As measured, BaSi2 (P6/mmm) has a volume of 26.87 Å³/atom (diffraction). According to r2SCAN, barium disilicide (P6/mmm, #191) has a cell volume per atom of 25.0 Å³ per atom. According to HSE06, Pt₆InGe (P4/mmm, #123) (remark: without LO-TO splitting) has a maximum zone-center phonon frequency (no LO-TO splitting) of 192 cm^-1. At the LDA level, InAl₃AsPSb₂ (Cm, #8) shows a cell volume per atom of 25.8 Å³ per atom. At the MS-PBEl level, NbNi₂ (Immm, #71) (on the lattice of NbPt2) shows an electronic DOS in a window of about ±0.2 eV centered on the Fermi energy of 0.935 states/eV per atom and an average vF of 3.580 10⁵ m/s. According to AM05, NiRhCu₈ (P2/m, #10) has an electronic DOS in a window of about ±0.2 eV centered on the Fermi energy of 0.546 states/eV per atom. At the r2SCAN level, Ni5Al3 (Cmmm) (+2% biaxial strain in the (100) plane, other dimensions held) shows an electronic DOS in a window of about ±0.2 eV centered on the Fermi energy of 0.510 states/eV per atom, an energy relative to the unstrained structure of 11.08 meV per atom and a direction-averaged in-plane stress σip (positive for tension) of 7.275 GPa. At the PBEsol level, YTa2Si2C (P4/mmm) (on the lattice of YMo2Si2C) shows an out-of-plane (c-axis) ρλ product of 29.97 10⁻¹⁶ Ω m². According to r2SCAN, Tl2BaSn2Te4 (C2/m) (+3% uniaxial strain along [010]) has a cell volume per atom of 37.6 Å³ per atom. At the PBEsol+D3(BJ) level, SrMgZnAl₂ (I-4m2, #119) (on the lattice of SrMgZnGa2) shows an electronic DOS in a window of about ±0.2 eV centered on the Fermi energy of 0.430 states/eV per atom. According to optPBE-vdW, Ge₇S₃Se₄ (R3m, #160) has a theoretical Eg^dir of 0.339 eV. At the HSE06 level, TiCu2Si (F-43m) shows a cell volume per atom of 13.1 Å³ per atom. At the PBEsol level, SnGe3S8 (P-4) shows a C13 of 20.73 GPa, a C33 of 37.11 GPa, a C44 of 21.06 GPa, a VRH Poisson's ratio of 0.238, a longitudinal wave velocity of the polycrystalline aggregate of 3.225 km s⁻¹ and a polycrystalline transverse sound velocity of 1.891 km s⁻¹.